First-principles data

crystal & space group & case & theory & remark & result & lab value \\
\hline
CdNaSi & P4/nmm & - & r²SCAN & - & V/N 23.0 A^3/atom & - \\
calcite-type ScBO3 & R-3c & at 4.5 GPa & PET-MAD-S 1.6 (machine-learned potential) & - & κ_l,avg (300 K) 17.38 W/m·K; basal-plane (⊥ c) lattice thermal conductivity at T = 300 K 17.04 W/m·K; c-axis component of the lattice thermal conductivity tensor at 300 K 18.05 W/m·K; average lattice thermal conductivity of the isotopically pure crystal at 300 K 17.54 W/m·K & ScBO3 (R-3c) at ambient pressure: thermal conductivity = 23 W/(m K) (along c, 300 K, absolute steady-state longitudinal heat flow) \\
B2 GaIr & - & in the IrAl lattice & GGA-PBE & without LO-TO splitting & top zone-centre optical mode 189 cm-1 & - \\
Si3Sn & P3m1 & under biaxial strain of -2.4% in the (0001) plane & GFN1-xTB (tight binding) & - & V/N 23.4 A^3/atom & - \\
moissanite-6H (CSi) & - & uniaxially strained by +1.6% along [0001] & GGA-PBEsol & - & V/N 10.5 A^3/atom & unstrained CSi (6-layer polytype, P63mc): volume = 10.36 Å³/atom (diffraction) \\
FLi & - & - & r²SCAN & - & computed minimum direct energy gap 10.62 eV & band gap = 13.6 eV (NaCl structure) \\
BaMg2Sb2 & C2/m & - & GGA-PBEsol & - & Voigt–Reuss–Hill shear modulus 25.75 GPa; Hill-averaged Young's modulus 63.48 GPa; Voigt-Reuss-Hill Poisson ratio ν_VRH 0.233; longitudinal wave velocity of the polycrystalline aggregate 4.049 km/s; transverse elastic wave velocity in the polycrystal 2.390 km/s; Debye temperature from elastic wave velocities 249.3 K & - \\
sudburyite (PdSb) & P63/mmc & - & r²SCAN & - & computed E_g 0.00 eV & band gap = 0 eV (B8_1, a metal, no gap) \\
Zr2N2S & P-3m1 & at 8 GPa & B3LYP & - & computed E_g 1.94 eV & Zr2N2S (P63/mmc): optical gap = 2.9 eV (film, nanostructure, 99 nm, ellipsometry) \\
C2TiW & P-4m2 & - & r²SCAN & - & V/N 12.9 A^3/atom & - \\
B2 AlNi & - & - & GGA-PBEsol & - & bulk modulus B_0 174 GPa & bulk modulus = 166 GPa \\
AgCu3I4 & P-43m & - & PET-OMAD-S (machine-learned potential) & - & bulk modulus B_0 44 GPa & - \\